Calculated properties

When the Si3CGe2 (11-20) surface [P3m1, #156] (7.3 Å film) is calculated with DFT-LDA, the electron work function is 4.9 eV.
When the FeCo4 (100) surface [C2/m, #12] (3.6 Å film) is calculated with DFT (PBEsol), the electron work function is 4.7 eV.
We ran optB86b-vdW on a sheet of 3R-NbSe2 [R3m] (4 layers) and found that its electron work function is 5.8 eV. In the lab, NbSe2 (P63/mmc) shows a work function of 5.9 eV.
We ran DFT (PBE) on a (11-20)-oriented slab of WN (about 7 Å thick, with Ta for the outermost W) and found that its electron work function is 4.4 eV.
When the (110) surface of ZrSi2 [Fddd] (6.6 Å film) is calculated with r2SCAN meta-GGA, the electron work function is 3.9 eV. Experimentally, ZrSi2 (Cmcm) has a work function of 3.95 eV.
We ran DFT (PBEsol) on the (10-10) surface of delafossite CuInO2 [R-3m] (3.9 Å film) and found that its electron work function is 5.6 eV.
We ran DFT (PBEsol) on a (001)-oriented slab of TiSi2 (about 11 Å thick, with Ni for the outermost Ti) and found that its electron work function is 4.4 eV.
When the Pb5S4Te (11-20) surface [R-3m, #166] (6.5 Å film) is calculated with DFT (PBE), the electron work function is 4.3 eV.
We ran DFT (PBE) on the rutile RhO2 (001) surface (4.7 Å film) and found that its electron work function is 5.4 eV.
When an atomically thin sheet of NbSSe [R3m, #160] (1 layer) is calculated with DFT-LDA (remark: doubtful), the electron work function is 5.9 eV.
We ran DFT (PBE) on the CaInAl2As (11-20) surface [P3m1, #156] (6.6 Å film) and found that its electron work function is 3.7 eV.
We ran DFT (PBE) on the TaVRu2 (110) surface [P4/mmm, #123] (6.2 Å film) and found that its electron work function is 4.7 eV.